Calculated properties

Within r2SCAN+U, orthorhombic LuFeO3 is found to have a largest atom-resolved magnetic moment of 3.93 μ_B, a magnetisation μ0M of 0.00 T and an energy advantage of parallel spin alignment over the best alternative arrangement of -197 meV per magnetic atom. In experiments on it, the saturation magnetisation is 0.0119 T (orthoferrite, weak net moment of canted antiferromagnet). In experiments on LuFeO3 (P63cm), the ordered moment is 2.84 μB (for Fe, 6 K, neutron diffraction).
MnCo3NiGa3 (#166) was studied in DFT (PBE), where its largest atom-resolved magnetic moment equals 3.03 μ_B, its magnetisation μ0M equals 0.65 T, its abs((N_↑ − N_↓)/(N_↑ + N_↓)) at EF equals 31 % and its energy advantage of parallel spin alignment over the best alternative arrangement equals 29 meV per magnetic atom.
Within r2SCAN+U, LiV2F6 (P42/mnm) is found to have a largest atom-resolved magnetic moment of 1.92 μ_B, a magnetisation μ0M of 0.58 T, an abs((N_↑ − N_↓)/(N_↑ + N_↓)) at EF of 100 % and an energy advantage of parallel spin alignment over the best alternative arrangement of 14 meV per magnetic atom.
Within DFT (r2SCAN), FeCo3H (#221) is found to have a largest atom-resolved magnetic moment of 3.09 μ_B, a magnetisation μ0M of 1.95 T, an abs((N_↑ − N_↓)/(N_↑ + N_↓)) at EF of 75 % and an energy advantage of parallel spin alignment over the best alternative arrangement of 180 meV per magnetic atom.
RbIr2O6 (#227) was studied in DFT (PBE), where its largest atom-resolved magnetic moment equals 0.17 μ_B, its magnetisation μ0M equals 0.09 T, its abs((N_↑ − N_↓)/(N_↑ + N_↓)) at EF equals 20 % and its energy advantage of parallel spin alignment over the best alternative arrangement equals 7.7 meV per magnetic atom.
LiNi2FeO4 (#13) was studied in r2SCAN+U, where its largest atom-resolved magnetic moment equals 3.96 μ_B, its magnetisation μ0M equals 0.80 T and its energy advantage of parallel spin alignment over the best alternative arrangement equals -92 meV per magnetic atom.
Li2FeSiO4 (#111) was studied in r2SCAN+U, where its largest atom-resolved magnetic moment equals 3.34 μ_B, its magnetisation μ0M equals 0.00 T and its energy advantage of parallel spin alignment over the best alternative arrangement equals -4 meV per magnetic atom.
K3Cu2O4 (#63) was studied in DFT (r2SCAN), where its largest atom-resolved magnetic moment equals 0.59 μ_B, its magnetisation μ0M equals 0.00 T and its energy advantage of parallel spin alignment over the best alternative arrangement equals -8 meV per magnetic atom.